Simulation summary

DFT (PBE) predicts that V3CoAl2B (space group Fd-3m) has a V/N of 12.3 A^3/atom.
DFT (r2SCAN) predicts that Fe4Pt6CoNi (space group P4/mmm) has a V/N of 13.7 A^3/atom.
hybrid DFT (HSE06) gives NaLuTe2 (space group R-3m) a V/N of 30.8 A^3/atom.
DFT (r2SCAN) gives Ba3Mg2Cu2Bi4 (space group P-3m1) a V/N of 32.2 A^3/atom.
PET-OMat-S (machine-learned potential) gives MgZn2InGaO6 (space group Pm) (+1.5% biaxial strain in the (001) plane) a V/N of 12.6 A^3/atom.
PET-OMat-S (machine-learned potential) predicts that W4Ta3ReSn4 (space group Amm2) has a V/N of 19.9 A^3/atom.
PET-OMAD-S (machine-learned potential) gives Al2TaC2 (space group C2/m) (Immm order) a V/N of 11.9 A^3/atom.
DFT (r2SCAN) gives CaLaPd2As2 (space group P-3m1) (-2.25% biaxial strain in the (0001) plane) a V/N of 21.3 A^3/atom.
hybrid DFT (HSE06) predicts that Na2CaHfTe4 (space group P2/m) has a V/N of 30.7 A^3/atom.
SevenNet-0 (machine-learned potential) gives TlSbF4 (space group C2) (remark: doubtful: it relaxed to a cell whose proportions differ from the given one's by over 8%) a V/N of 21.3 A^3/atom. As measured, TlSbF4 (P21/c) has a volume of 18.04 Å³/atom (diffraction).
GFN1-xTB (tight binding) gives B2PAs (space group R3m) a V/N of 12.5 A^3/atom.
MACE-MPA-0 (machine-learned potential) gives Ti4CoPd (space group P4/mmm) a V/N of 15.2 A^3/atom.